DFT results

Au2Cu [P4/nmm]; HSEsol; V/N 15 Å³/atom
Cs3SeO4F [P-43m]; SevenNet-0 (machine-learned potential); ΔH_f -1.7 eV/atom
YNiSi2 [R-3m]; LDA; V/N 16 Å³/atom
Zr2TiS6 [C2/m]; rVV10; V/N 22 Å³/atom
NiAl [C2/m]; PBEsol; V/N 12 Å³/atom; vs expt.: NiAl (Pm-3m): volume = 11.96 Å³/atom (diffraction)
chalcopyrite CuGaSe2, -1.6% uniaxial strain parallel to [100]; r2SCAN; computed direct gap E_g,dir 0.588 eV; vs expt.: unstrained CuGaSe2 (chalcopyrite, I-42d): band gap = 1.7 eV (298 K)
SrNiF6 [R-3m], -3% biaxial strain in the (11-20) plane; r2SCAN (remark: without LO-TO splitting); highest-frequency Γ mode without LO–TO splitting 657 cm^-1
MgZn3O4 [I-42m], +0.5% uniaxial strain along [100]; GW (G₀W₀@HSE06); computed direct gap E_g,dir 3.802 eV; vs expt.: Mg0.25Zn0.75O (alloy, wurtzite, P63mc): band gap = 3.8 eV (film, 300 K, optical absorption)
B4 MgS; PBEsol; highest Γ-point phonon frequency of the simulation cell 338.6 cm^-1
MoWO3 [R3c]; r2SCAN; highest Γ-point phonon frequency of the simulation cell 728.4 cm^-1; ΔE_mix vs. R-3c Mo2O3 and R-3c W2O3 -11.85 meV per atom
Ta2NbRu [P4/mmm], -1.5% biaxial strain in the (100) plane; r2SCAN; V/N 16 Å³/atom
PbV2O6 [C222]; r2SCAN; ΔH_f -2.3 eV/atom; vs expt.: PbV2O6 (Pnma): formation enthalpy = -1842 kJ/mol, or -2.121 eV/atom (room-temperature solution calorimetry)